Simulation summary

HfPt₂S₆ (space group P3̄1m) by HSE06@PBE => calculated band-gap energy 1.92 eV
ThS₃ (space group P2₁/m) by HSEsol => calculated band-gap energy 2.76 eV
Si₃H, 2D form by WC => calculated band-gap energy 1.01 eV
In2SeS (space group R3m), sheet, 2 layers by HSE06@PBE => calculated band-gap energy 1.80 eV
ZrGe (101̄0) (space group P6₃/mmc), 13.2 Å film by DFT (PBE) => calculated band-gap energy 0.00 eV [lab value: bulk ZrGe (Pnma): band gap = 0 eV (metallic, no gap)]
SnPbSTe (112̄0) (space group R3m), 4.4 Å film by HSEsol => calculated band-gap energy 1.80 eV
ScInN2 (space group P-4m2) by PBE0 => calculated band-gap energy 2.93 eV
4H-SnS₂ (space group P6₃mc), 2D form, 2 layers by HSE06@PBE => calculated band-gap energy 2.23 eV [lab value: bulk SnS2 (4-layer polytype, P63mc): band gap = 2.22 eV (optical absorption)]
ordered In₀.₂₅Al₀.₇₅N (112̄0) (space group P3m1), 8.0 Å film by DFT (PBEsol) => calculated band-gap energy 1.40 eV
ordered PtGe₀.₅Si₀.₅ (010) (space group P2₁/m), 3.6 Å film by optB88-vdW => calculated band-gap energy 0.00 eV
Au2Cu (space group P-3m1), (0001) surface, 13.2 Å film by DFT (PBEsol) => calculated band-gap energy 0.00 eV
Hf2Zr2CN3 (space group R3m), (11-20) surface, 8.1 Å film by DFT (PBEsol) => calculated band-gap energy 0.00 eV
SnSiS₂Se₂ (space group Pm), 2D form, 2 layers by PBE+D3(BJ) (remark: doubtful: the gap is so narrow that the bands may be crossed or inverted) => calculated band-gap energy 0.05 eV
Ba2CaReS6 (space group I4/m) by DFT (PBEsol) => calculated band-gap energy 0.00 eV
ordered WGe₀.₅Si₀.₅ (112̄0) (space group P6̄m2), 9.4 Å film by DFT (PBE) => calculated band-gap energy 0.00 eV
WSSe (space group P3̄m1), 2D form, 3 layers by rev-vdW-DF2 => calculated band-gap energy 0.96 eV [lab value: WSSe (P3m1): optical gap = 1.9 eV (film, 1 layer, 0 K, photoluminescence)]
TiVO4, sheet by DFT-LDA => calculated band-gap energy 0.00 eV
Li2BrCl (space group P4/mmm) by PBE0 => calculated band-gap energy 7.72 eV
WMo₅ (space group P4/mmm) by DFT (PBEsol) => calculated band-gap energy 0.00 eV
Mo₂Re (100) (space group Fmmm), 4.7 Å film by r2SCAN meta-GGA => calculated band-gap energy 0.00 eV [lab value: bulk Mo2Re (phase not stated): band gap = 0 eV (a metal, no gap)]
tetragonal MgF₂ (101), 10.3 Å film by HSE06@PBE => calculated band-gap energy 8.37 eV [lab value: bulk MgF2 (P42/mnm): band gap = 12.4 eV (reflectance)]
Y₂Sc₂InN₅ (100) (space group C2/m), 4.7 Å film by DFT (PBE) => calculated band-gap energy 0.00 eV
LaYNb₂O₈ (space group C2) by r2SCAN meta-GGA => calculated band-gap energy 4.11 eV
Si₆C₃SnGe₂ (010) (space group Cm), 5.4 Å film by DFT (PBE) => calculated band-gap energy 0.00 eV